Computed values

## Hg3SeS2 [C2]
r2SCAN+D4 results
average volume per atom: 25.2 Å³ per atom

## CsLaTe2 [R-3m]
r²SCAN results
net spin moment: 0.00 Bohr magnetons per atom

## Tl4Ge2Te5 [P-1]
r2SCAN+rVV10 results
average volume per atom: 34.7 Å³ per atom

## LiLaAl [Imma]
r²SCAN results
average volume per atom: 23.5 Å³ per atom

## KGeBr3 [P2_13]
r2SCAN+rVV10 results
density: 3.23 g cm⁻³
decomposition energy ΔE_d (compound minus competing phases): 36 meV/atom
crystal binding energy relative to isolated atoms: 3.01 eV atom⁻¹

## CrAlMgO4 spinel [Imma]
r²SCAN results
maximum local moment m_max: 2.41 μ_B
saturation magnetization: 0.00 T
energetic preference for ferromagnetism over the lowest-lying alternative ordering: -23 meV per magnetic atom

## Cr3In2O12 [R32]
r2SCAN+U results
net spin moment: 0.00 Bohr magnetons per atom

## CoGdSi [P4/nmm]
r²SCAN results
E_f: -0.67 eV atom⁻¹

## RhLaB [P2_13]
r²SCAN results
average volume per atom: 17.8 Å³ per atom

## PtBaO3 [P6_3/mmc]
HSE results
computed bandgap energy: 3.56 eV

## InMnCl3 [R-3]
r2SCAN+rVV10 results
density: 3.33 g cm⁻³
decomposition energy ΔE_d (compound minus competing phases): 45 meV/atom
crystal binding energy relative to isolated atoms: 3.38 eV atom⁻¹

## Be4OI6 [R3]
r2SCAN+rVV10 results
net spin moment: 0.00 Bohr magnetons per atom

## BiTlCs2I6 [Fm-3m]
r²SCAN results
E_f: -1.08 eV atom⁻¹

## ScGa [P4/mmm]
r²SCAN results
average volume per atom: 18.6 Å³ per atom
observed: ScGa (Cmcm): volume 19.98 Å³/atom (diffraction)

## AgAuTe4 [P2/c]
GGA-PBE results
average volume per atom: 29.4 Å³ per atom
observed: volume 27.76 Å³/atom (diffraction)

## Nb2HfZnO8 [P2]
HSE results
computed bandgap energy: 4.93 eV

## RuBa8Si [P4/nmm]
r²SCAN results
density: 3.67 g cm⁻³
decomposition energy ΔE_d (compound minus competing phases): -7 meV/atom
crystal binding energy relative to isolated atoms: 2.92 eV atom⁻¹
DOS at the Fermi level: 0.54 per eV per atom

## NaCl-type LaS
GGA-PBE results
net spin moment: 0.00 Bohr magnetons per atom

## MgS2O7 [P21]
evGW0 results
computed bandgap energy: 10.55 eV

## Cr2CuB2O10 [C2]
GGA-PBE results
net spin moment: 0.07 Bohr magnetons per atom

## FePd7 [P63/mmc]
r²SCAN results
E_f: -0.07 eV atom⁻¹

## KMgH3 [Pm-3m]
r²SCAN results
E_f: -0.36 eV atom⁻¹

## HfURb2Se6 [Fm-3m]
r2SCAN+rVV10 results
net spin moment: 0.00 Bohr magnetons per atom

## PbAuBa [P-6m2]
r²SCAN results
bulk modulus: 40 GPa

## GaInZnS4 [P3m1]
HSE results
computed bandgap energy: 0.15 eV

## K2CdN12 [I-4]
DD-r2SCANH with spin-orbit coupling results
computed bandgap energy: 6.43 eV

## Be2CaP2 [P-3m1]
LAK results
computed lowest direct bandgap: 2.01 eV

## WTi4HgF4 [Cm]
r2SCAN+rVV10 results
maximum local moment m_max: 0.33 μ_B
saturation magnetization: 0.09 T
modulus of the electron spin polarization P(E_F): 50 %
energetic preference for ferromagnetism over the lowest-lying alternative ordering: 8 meV per magnetic atom

## ordered Ba0.5Ca0.5S [R-3m]
r2SCAN+rVV10 results
net spin moment: 0.00 Bohr magnetons per atom

## AlHf5Te2 [I4/mcm]
r2SCAN+rVV10 results
E_f: -0.52 eV atom⁻¹

## Na2K3Se4I [P6_3/mmc]
r2SCAN+rVV10 results
E_f: -1.16 eV atom⁻¹

## ReVO6 [Pc]
HSE results
computed lowest direct bandgap: 2.63 eV